GGA-PBEsol gives Mg substituting for Na in NaLa2RuO6 (P21/c) (1 in 4) (remark: not the ground state) a M_tot per cell of 11 Bohr magnetons and a highest spin moment of any atom of 1.524 Bohr magnetons.
r²SCAN gives Sb substituting for Sn in NbNiSn (P63/mmc) (1 in 12) a substitutional energy of 0.04 eV.
r²SCAN gives AgMn2AsTe4 (I-42m) (remark: not the ground state) a magnetization M of 1.25 μB per atom.
GGA-PBEsol gives monoclinic InGaSSe(100) (P2/m) (film thickness 9.4 Å) a surface energy per unit area of 0.42 J m-2.
r²SCAN gives a (100)-cut slab of Sr6MgAg (t_film ≈ 9 Å, surface ∥ parent {110}_tet) a density of states N(E) averaged over approximately E_F ± 0.2 eV of 1.175 states/eV per atom.
HSE predicts that Sb substituting for S (next to 1 Mg and 3 Zn) in MgZn2S3 (Pmn21) (1 in 12) has a calculated largest energy gap near the Fermi level of 1.658 eV and a calculated energy gap between occupied and unoccupied states of 0.000 eV.
HSE predicts that trigonal CdHg5S2Te4 (P3m1) has a calculated energy gap between occupied and unoccupied states of 0.000 eV.
HSE gives orthorhombic BaHg2(110) (Imma) (film thickness 8.6 Å) an E_vac − E_F of 2.78 eV.
HSE06+D3 predicts that Y2CBr2 (R-3m) has a lattice parameter a of 3.741 Å, a c-axis lattice parameter of 29.62 Å, a density of 4.852 g cm⁻³, an average nearest-neighbor distance of 2.674 Å and a mean interlayer distance of 9.875 Å. As measured, it has a = 3.755, c = 29.125 Å (3-layer polytype).
r²SCAN predicts that orthorhombic LaYNiCu(010) (Amm2) (film thickness 11.3 Å) has an E_vac − E_F of 3.13 eV.
GGA-PBEsol predicts that monoclinic Fe2Pt2Pd5 (C2/m) has a lowest zone-centre optic mode frequency (negative when imaginary) of 80.08 1/cm.
GGA-PBEsol predicts that tetragonal Ir2AuSi2 (I4/mmm) has a K_0 of 208 GPa.
G0W0+BSE predicts that a 2D sheet of orthorhombic ScSeCl (Pmmn) (1-layer-thick film) has a binding energy E_b of the lowest-energy direct exciton of 0.792 eV.
DFT-LDA predicts that a 2D sheet of orthorhombic diphosphorus trisulfide (Pmn2_1) (number of layers: 2) has an ionization potential (IP) of 6.08 eV.
r²SCAN+D3(BJ)-ATM gives a 2D sheet of monoclinic ZrPtSSe3 (Pm) (number of layers: 2) (remark: doubtful) a direction-averaged hole mass m_h (harmonic mean) of 0.575 mₑ.
r²SCAN+rVV10 predicts that a 2D sheet of rhombohedral Hf2TaSe6 (R-3) (number of layers: 3) has a cleavage energy of 0.36 J m-2.